rhombohedral Pd12Te(0001) slab (R-3) by DFT-PBEsol → surface energy σ 1.5 J/m²
CaTi2Rh3 (P4/mmm) by linear response in r²SCAN → EPC constant λ (r2SCAN, SOC-corrected where applicable) 0.29
hexagonal TaRhGa (P-62m) by Ziman's formula (on r²SCAN's electron-phonon coupling, with PBEsol's spin-orbit correction) → d ln ρe-ph/dT at T = 300 K (r2SCAN, SOC-corrected where applicable) 0.358 % per K
LaMg2Ga4 (Immm), (001) surface by DFT-r2SCAN → surface energy σ 0.8 J/m²
tetragonal TiSn2O4 (P42/mbc), start: r²SCAN by G₀W₀@r²SCAN → min. Eg^dir (G0W0, r2SCAN start) 2.50 eV, lowest direct bandgap relative to the fundamental bandgap (one-shot GW from r2SCAN) 0.04 eV [experimental value: band gap 1.5 eV (powder, surface photovoltage spectroscopy)]
orthorhombic SmPd2Ge(110) slab (Pnma) by DFT-r2SCAN → surface energy σ 1.2 J/m²
tetragonal CaCuF4 (I4/mcm) by r²SCAN+U → shear modulus μ 38 GPa, Young's modulus of elasticity 100 GPa
tetragonal HfCuAu (I4mm) by DFT-r2SCAN → shear modulus μ 43 GPa, Young's modulus of elasticity 117 GPa
rhombohedral LuBiTe3 (R3m) by AMSET without the carriers' screening of phonons (r²SCAN's bands fitted to HSE06's, with spin-orbit coupling) → POP share of the total hole scattering rate at 600 K (pure crystal) 93 %, thermoelectric power factor (PF) anisotropy ratio, best/worst axis, with hole doping optimized for the best axis (AMSET, T = 600 K) 2.9, doping-optimised p-type AMSET power factor along the most favourable axis at 600 K 12.9 μW/(cm K²), p-type conductivity at p = 10¹⁹ cm⁻³ and 600 K (AMSET) 91 S/cm, AMSET carrier mobility at a p-type doping level of 10¹⁹ cm⁻³ and T = 600 K 43 cm²/Vs
Th3PN3 (R3m), temperature: 600, bands: hse06, carriers: holes, doping: 19 by phonons at Γ and the response to a field (r²SCAN) → total (electronic + ionic) dielectric constant passed to AMSET 32.1, effective phonon energy for polar optical scattering 58 meV
monoclinic La4B2N5 (C2/m) by DFT-r2SCAN → r2SCAN electron-phonon resistivity at 300 K in the lowest-resistivity direction, including any SOC correction 26.89 micro-ohm cm
rhombohedral In6WO12 (R-3) by r²SCANh → high-frequency dielectric constant 4.52, min. optical phonon freq. (Γ point) 94 1/cm, highest zone-centre phonon wavenumber with the longitudinal-optical (LO) correction 838 1/cm
tetragonal MgGeP2 (I-42d) by an optimally tuned hybrid with spin-orbit coupling → calculated band gap 2.2 eV [experimental value: MgGeP2 (sphalerite, F-43m): band gap 2.0 eV]
BaCdAsF (P4/nmm), temperature: 300, mass of: Cd, mass: 65.4 by Boltzmann equation in the hybrid HSE06, with Cd's mass set to 65.4 → relative coherence contribution to the lattice thermal conductivity at 300 K (BTE, HSE06, mass of one element modified) 4.09 %, four-phonon scattering fraction for heat-carrying phonons at 300 K (BTE, HSE06, one element's mass changed) 7.5 %, phonon mean free path at 50% cumulative lattice thermal conductivity at 300 K (BTE, HSE06, one element's mass changed) 23.1 nm, a-axis phonon thermal conductivity κph at T = 300 K from HSE06 Boltzmann transport with one element's mass artificially changed 3.43 W/(m K), lattice thermal conductivity along the b axis at 300 K from the Boltzmann transport equation in HSE06 with the atomic mass of one element changed 3.43 W/(m K), c-axis lattice thermal conductivity κl at T = 300 K from Boltzmann transport with the HSE06 hybrid functional and a modified mass for one element 2.07 W/(m K)
stannite CuZn2InS4 (I-42m) by DFT-HSE06 → ω_max(Γ) in HSE06 without LO-TO splitting 335 1/cm, IR intensity of the strongest mode (HSE06) 943 km/mol per formula unit, summed intensity of all IR-active modes per unit volume with the HSE06 hybrid functional 12.48 km/mol per Å³, HSE06-calculated ratio of the strongest infrared line's strength to the summed strength of all lines 46 %, HSE06 frequency of the most intense IR mode 260 1/cm
orthorhombic Mg2Pd5Te (Pbam) by DFT-r2SCAN → density ρ 9.07 g cm⁻³, E_compound − E_competing phases 16 meV atom⁻¹, cohesive energy 3.83 eV atom⁻¹, DOS(EF) 0.44 per eV per atom
tetragonal Tl2CdSnTe4 (I-42m), temperature: 900, carriers: electrons, doping: 19 by DFT-r2SCAN → electron mobility μe at 900 K along the second-highest-mobility axis (AMSET) 15 cm²/Vs, Fröhlich scattering fraction for electrons in the impurity-free crystal at 900 K 97 %, polar optical phonon scattering rate of electrons in the pure crystal at 900 K 267.8 per ps, AMSET-calculated mobility at 900 K for an electron concentration of 10¹⁹ cm⁻³ 16 cm²/Vs, electrical conductivity at an electron concentration of 10¹⁹ cm⁻³ and 900 K (AMSET) 26 S/cm, AMSET-calculated best-axis power factor (PF) at 900 K, maximized over electron concentration 12.2 μW/(cm K²)
orthorhombic Ba2MgTiO5 (Ima2) by r²SCAN+U → high-frequency dielectric constant 4.08, frequency of the lowest-lying optical mode 71 1/cm, highest zone-centre phonon wavenumber with the longitudinal-optical (LO) correction 767 1/cm, maximum refractive index n over all polarization directions 2.05, largest principal value of Z*(Ti) 5.49 e
spinel MnCr2S4 (Fd-3m), gap: HSE06 by r²SCAN with the gap of HSE06, with independent particles → thickness giving an optical density (OD) of 3 at a wavelength of 193 nm 58 nm, film RI at 193 nm 1.99, extinction coefficient k of the film at 193 nm 1.83
Ba3Tm4O9 (R32) by DFT-r2SCAN → ΔHf -3.6 eV atom⁻¹
ScGaO3 (P63/mmc) by DFT-r2SCAN → average volume per atom 11 Å^3/atom
rhombohedral Pd3Ge4 (R-3m) by DFT-PBEsol → average volume per atom 17 Å^3/atom
rhombohedral Ba2BiNbO6 (R-3) by HSE06+D3 → net magnetization 0.0 μB per atom
Sc12Ni6Bi (R-3) by r²SCAN, from the optical spectrum → ωp,intra 1.48 eV
ZrPtGe (Pnma) by DFT-r2SCAN → net magnetization 0.0 μB per atom
CuMgInTe3 (I-42d) by r²SCAN+rVV10 → ΔHf -0.5 eV atom⁻¹
tetragonal NbZn2Ga (P4/mmm) by r²SCAN+rVV10 → B0 145 GPa
tetragonal SnGe3 (P-4m2) by r²SCAN+rVV10 → ΔHf 0.0 eV atom⁻¹
corundum-type Mg4Nb2O9 by DFT-HSE06 → calculated smallest direct band-gap energy Eg,dir 5.38 eV, calculated band gap with SOC 5.36 eV, density ρ 4.41 g cm⁻³, E_compound − E_competing phases -21 meV atom⁻¹
monoclinic Li6In3Sn (P21/m) by DFT-r2SCAN → net magnetization 0.0 μB per atom
tetragonal NdMnO4 (I41/amd) by Boltzmann equation in r²SCAN+U → off-diagonal share of the phonon thermal conductivity at 300 K in an r2SCAN+U BTE calculation 3.00 %, average frequency-normalised phonon broadening at 300 K from r2SCAN+U Boltzmann transport calculations 1.90 %
rhombohedral AgCdF3 (R3c) by r²SCAN+rVV10 → shear modulus μ 12 GPa, Young's modulus of elasticity 33 GPa